DFT results

## MnRhGe (P-62m), -3% uniaxial strain along [1-100]
PBEsol results
cell volume per atom: 14.3 Å³/atom
lab value: unstrained MnRhGe (Ima2): volume = 14.71 Å³/atom (diffraction)

## Hf2ZrSiO8 (Pm)
SevenNet-l3i5 (machine-learned potential) results
cell volume per atom: 11.5 Å³/atom